* Zr7AgGa2 (P4/mmm): DFT (PBEsol) incompressibility 110 GPa
* LaY(BO₃)₂ (R3̄): an estimate of Ce³⁺'s light (PBEsol ΔSCF and a learned potential's force constants) estimated Ce³⁺ Stokes shift 0.15 eV, estimated FWHM of each of the two Ce³⁺ emission bands at 300 K 168 meV
* Cu3Au-type MnNi₃, (110)-oriented surface: DFT (r2SCAN) specific surface energy 2.45 J m-2
* Nb₄Fe₅Ni₂Si (C2/m), (201)-oriented surface: DFT (r2SCAN) specific surface energy 2.71 J m-2